HISS+SOC gives tetragonal La2PTe (P4/mmm, no. 123) (in the unit cell of La2AsTe) a theoretical band gap of 0.00 eV.
DFT-LDA predicts that trigonal Cu3KSe2 (P-3m1, no. 164) (in the unit cell of RbCu3Se2) has a theoretical band gap of 1.10 eV.
DFT (PBEsol) predicts that tetragonal GaZn2YMg (I-4m2, no. 119) has a theoretical band gap of 0.00 eV.
HSE06 hybrid DFT predicts that cubic GaPtHfLi (F-43m, no. 216) has a theoretical band gap of 1.82 eV.
DFT-LDA predicts that Na2Ga2S3Se (C2) has a theoretical band gap of 2.37 eV.
HSE06 hybrid DFT predicts that tetragonal LiNa2PO4 (I-42m, no. 121) has a theoretical band gap of 5.83 eV.
HSE06 hybrid DFT gives orthorhombic V2Hf2CN3 (Cmmm, no. 65) a theoretical band gap of 0.00 eV.
r²SCAN+D3(BJ) predicts that trigonal Mo2Ta2S7Se (P3m1, no. 156) has a theoretical band gap of 0.00 eV.
HSE06 hybrid DFT gives monoclinic AgYGe2S4 (P2/m, no. 10) a theoretical band gap of 1.13 eV.
HSE06 hybrid DFT gives In3Al3Sb2As4 (P3m1) (-3% biaxial strain in the (11-20) plane, other dimensions held) a theoretical band gap of 1.10 eV.
HSE06 hybrid DFT gives cubic Ag5Sr (F-43m, no. 216) a theoretical band gap of 0.00 eV.
HSE06 hybrid DFT gives BaBi (P-6m2) (remark: doubtful: so small a gap may close between the k-points) a theoretical band gap of 0.03 eV.
HSE06 hybrid DFT predicts that orthorhombic GaNi4Hf (Cmmm, no. 65) has a theoretical band gap of 0.00 eV.
HSE06 hybrid DFT gives rhombohedral KI2 (R-3m, no. 166) a theoretical band gap of 2.08 eV.
optB88-vdW predicts that orthorhombic AlB2PAs2 (Imm2, no. 44) has a theoretical band gap of 0.90 eV.
r²SCAN+D4 gives AlPO4 (I-4) a theoretical band gap of 6.64 eV. As measured, AlPO4 (phase not stated) has an optical gap of 8.1 eV.
r2SCAN meta-GGA gives rhombohedral AlV (R-3m, no. 166) a theoretical band gap of 0.00 eV.
HSE06 hybrid DFT predicts that In4Al2N5Sb (P3m1) has a theoretical band gap of 0.00 eV.
DFT (PBEsol) predicts that ilmenite-type ZnGeO3 (R-3, no. 148) ((0001)-plane biaxial strain: +2.4%, cell clamped out of plane) has a theoretical band gap of 1.91 eV.
rVV10 gives low quartz (SiO2) (external pressure of 4 GPa) a theoretical band gap of 5.96 eV. In the lab, SiO2 (quartz, P3121) at ambient pressure shows a band gap of 9.0 eV (approximate).
r²SCAN+D3(BJ) predicts that zircon-type HfSiO4 (+3% isotropic strain within the (001) plane) has a theoretical band gap of 5.74 eV. In the lab, unstrained HfSiO4 (amorphous) shows a band gap of 6.0 eV.
HSE06 hybrid DFT gives rhombohedral Al2Ga2P3Sb (R3m, no. 160) a theoretical band gap of 0.82 eV.
DFT (PBEsol) predicts that tetragonal TiPbO3 (P4mm, no. 99) ([110], [001] shear strain component = +4.5%) (remark: doubtful: it relaxed to a cell whose proportions differ from the given one's by over 8%) has a theoretical band gap of 1.75 eV.
HSE06 hybrid DFT gives KNaO (P4/nmm) a theoretical band gap of 3.74 eV.
DFT-LDA gives tetragonal Ir3Si (P4/mmm, no. 123) a theoretical band gap of 0.00 eV.
optB88-vdW gives Ruddlesden–Popper Ti2Sr3O7 ([100], [001] shear strain component = +2.25%) a theoretical band gap of 1.96 eV. When unstrained Ti2Sr3O7 (I4/mmm) is measured, the band gap is 3.44 eV (powder, 295 K, diffuse reflectance).
HISS gives tetragonal AlMoV4 (P4/mmm, no. 123) (external pressure of 2 GPa) a theoretical band gap of 0.00 eV.
rVV10 predicts that La2CuZn (R3m) has a theoretical band gap of 0.00 eV.
M08-SO gives tetragonal Al2BP2As (I-4m2, no. 119) (under uniaxial strain of +1% in the [100] direction) a theoretical band gap of 3.59 eV.
HLE17 predicts that KNa2Au3P2 (R-3m) has a theoretical band gap of 1.43 eV.
DFT (PBEsol) gives Mg2SiO4 (Fd-3m) (+2% biaxial strain in the (110) plane) a theoretical band gap of 4.48 eV. In experiments on unstrained Mg2SiO4 (forsterite, Pnma), the band gap is 8.7 eV (300 K, normal-incidence specular reflectance).
HISS gives trigonal AuTiB (P-3m1, no. 164) a theoretical band gap of 0.00 eV.